How well do first-principles methods describe Ba3Er2P4S16 (Pbcn)?

Volume: measured: 24.56 Å³/atom (293 K, diffraction) | calculated: PBE0 25.33 Å³/atom; GGA-PBE 25.69 Å³/atom; vdW-DF3-opt2 24.17 Å³/atom; GGA-PBEsol 23.94 Å³/atom; HSE 25.39 Å³/atom; LDA 22.92 Å³/atom; r²SCAN 25.13 Å³/atom; r2SCAN0 25.05 Å³/atom; HSEsol 24.18 Å³/atom; RPBE 27.59 Å³/atom; vdW-DF-cx 23.98 Å³/atom; revPBE+D3 23.66 Å³/atom; revTPSS 25 Å³/atom; MS2 25.12 Å³/atom